With AM05, we obtain for RuPdO2 (space group R-3m) a density of states within about 0.2 eV of the Fermi level of 0.721 states/eV per atom and a mean Fermi velocity of 3.385 10⁵ m/s. With DFT-HSE06, we obtain for lanthanum sesquisulfide (La2S3) (space group R-3) a calculated smallest direct gap of 3.580 eV. As measured, La2S3 (γ, Th3P4-defect structure, I-43d) has an optical gap of 2.9 eV. Calculations on tetragonal zircon BVO (space group I41/amd) (biaxially strained by +0.75% in the (001) plane) with DFT-PBEsol (remark: without LO-TO splitting) yield a highest zone-center phonon of 855 cm⁻¹. Experiment gives unstrained BiVO4 (I41/amd) a highest zone-centre phonon of 858 cm⁻¹ (Raman). Calculations on RbLiCdS2 (space group P3m1) with DFT-HSE06 yield a calculated smallest direct gap of 2.464 eV. Calculations on Ti3WRu2 (space group P4/mmm) with DFT-r2SCAN yield a volume of 15 Å³ per atom. Calculations on Nb5Cr (space group Cmmm) (under 10 GPa pressure) with r2SCAN+rVV10 yield a density of states within about 0.2 eV of the Fermi level of 1.146 states/eV per atom. Calculations on Ta3VPt4Al4 (space group P-43m) with HISS yield a hole mass (harmonic mean over directions) of 0.305 m_e and an energy of mixing from TaPtAl and VPtAl in the F-43m structure of 16.36 meV/atom. With PET-OMat-S (machine-learned potential), we obtain for TiAgIn (space group P63/mmc) a bulk modulus of 88 GPa. Calculations on ordered Ga0.4Al0.6N (space group R3m) (biaxially strained by -2.4% in the (0001) plane) with DFT-r2SCAN yield a lowest optical phonon at the zone centre (negative if imaginary) of 101.5 cm⁻¹, a mean lattice thermal conductivity at 300 K of 157.7 W/(m K), a lattice thermal conductivity across the c axis at 300 K of 191.6 W/(m K) and a mean lattice thermal conductivity at 300 K with a single isotope of each element of 171.0 W/(m K). Calculations on beryllium selenide (BeSe) (space group P4/nmm) (uniaxial [100] strain of +1%) with GFN1-xTB (tight binding) (remark: without LO-TO splitting) yield a highest zone-center phonon of 501 cm⁻¹. In experiments on BeSe (F-43m), the highest zone-centre phonon is 501 cm⁻¹ (film, Raman scattering). Calculations on BiAlO3 (space group Cm) with DFT-HSE06 yield a formation energy of -2.1 eV per atom. Calculations on Ti3Pb (space group P63/mmc) with GAM yield a volume of 19 Å³ per atom.